Within SevenNet-l3i5 (machine-learned potential), tetragonal Y2AsPO8 (I-4m2) is found to have a volume of 13.0 Å3/atom.
Within GFN1-xTB (tight binding), hexagonal tungsten(IV) sulfide (WS2) (P6_3/mmc) (-1.5% uniaxial strain along [1-100]) is found to have a volume of 16.9 Å3/atom. In the lab, unstrained WS2 (P63/mmc) shows a volume of 17.68 Å³/atom (diffraction).
orthorhombic CsGeI2Br (Pmmm) was studied in GW (G₀W₀@PBE), where its computed bandgap energy equals 2.23 eV.
Within GGA-PBE, tetragonal Ba2ZrTiO6 (P4/mmm) (at 5 GPa) is found to have a unit-cell parameter a of 4.111 Å, a cell length c of 8.153 Å, a crystallographic density D_x of 6.144 g cm⁻³, an avg. NN distance r_NN of 2.179 Å, a smallest first-neighbour distance of zirconium of 2.055 Å and a distance from Zr to its farthest first-shell neighbor of 2.131 Å.
Within LDA+SOC, zinc blende tantalum(IV) carbide (remark: without LO-TO splitting) is found to have a top zone-centre optical mode of 658 1/cm.
A two-dimensional structure of VNbS4 (+2% biaxial strain in its plane) was studied in LDA, where its avg. NN distance r_NN equals 2.366 Å, its out-of-plane distance between the outermost atoms equals 3.040 Å, its smallest first-neighbour distance of vanadium equals 2.344 Å and its distance from V to its farthest first-shell neighbor equals 2.364 Å.
Within HSE, a two-dimensional structure of ZrTiSnSe6 is found to have a CBM depth below vacuum of 5.23 eV.
Within GGA-PBE, D03 Fe3Ga (Fm-3m) is found to have a lowest zone-center optical phonon frequency (negative if imaginary) of 191.6 1/cm.